crystal, space group, case, method, remark, result, observed
orthorhombic Hf2ZrGa3Al6, "Fmmm, no. 69", -, PET-OMat-S (machine-learned potential), -, volume 17.5 Å³ per atom, -
Sr2Ca2SbBiO, I4mm, +2% uniaxial strain along [001], DD-r²SCANH, -, computed smallest direct gap 1.884 eV, -
trigonal CsLiNiF6, "P312, no. 149", -, PBEsol, -, computed band gap 1.70 eV, -
orthorhombic Ta2PtPd, "Cmmm, no. 65", biaxially strained by +0.5% in the (001) plane, PBEsol, -, "density of states within about 0.2 eV of the Fermi level 0.637 states/eV per atom; mean Fermi velocity 5.478 10⁵ m/s; energy relative to the unstrained cell 1.203 meV/atom; mean in-plane stress, positive in tension 2.568 GPa", -
trigonal InNiVBr6, "P312, no. 149", -, SevenNet-l3i5 (machine-learned potential), not the ground state; doubtful: it relaxed to a cell whose proportions differ from the given one's by over 8%, bulk modulus 17 GPa, -
monoclinic KAgC2N2, "C2/m, no. 12", -, HSE06, -, computed band gap 4.68 eV, -
monoclinic CoPt3, "C2/m, no. 12", biaxially strained by +3.6% in the (001) plane, HSE12s, -, volume 15.4 Å³ per atom, unstrained CoPt3 (Pm-3m): volume 14.06 Å³/atom (diffraction)
Ba2HgO2Br2, C2/m, -, LDA, -, mean electron mass 0.49 electron masses, -
orthorhombic ordered W0.75Mo0.25Ta2, "Immm, no. 71", -, r2SCAN, -, density of states within about 0.4 eV of the Fermi level 0.921 states/eV per atom, -
trigonal SrZnCdF6, "P312, no. 149", biaxially strained by -1% in the (0001) plane, AM05, -, "energy relative to the unstrained cell 0.884 meV/atom; mean in-plane stress, positive in tension -0.836 GPa", -
trigonal RbHgBiCl6, "P312, no. 149", -, PBEsol+D3(BJ), doubtful, hole mass (harmonic mean over directions) 8.416 m_e, -
rhombohedral BaCaAsBr, "R-3m, no. 166", -, PBEsol, without LO-TO splitting, top optical phonon 202 cm⁻¹, -
monoclinic Sc5YN6, "P2/m, no. 10", -, r2SCAN, -, density 4.582 g/cm³; mean distance to the nearest neighbour 2.258 Å; lattice constant a 5.612 Å; lattice constant b 3.238 Å; lattice constant c 7.931 Å; β of the conventional cell 90.02 °, -
rhombohedral ordered In0.5Ga0.5S, "R3m, no. 160", +0.5% uniaxial deformation along [0001], r²SCAN+D3(BJ), without LO-TO splitting, top optical phonon 340 cm⁻¹, -
orthorhombic SbF3, "Cmcm, no. 63", -, GW (G0W0@HSE06), -, computed smallest direct gap 6.706 eV, -
rhombohedral Zn2AlBiO6, "R3, no. 146", -, MACE-MPA-0 (machine-learned potential), -, lowest optical phonon at the zone centre (negative if imaginary) 110.6 cm⁻¹, -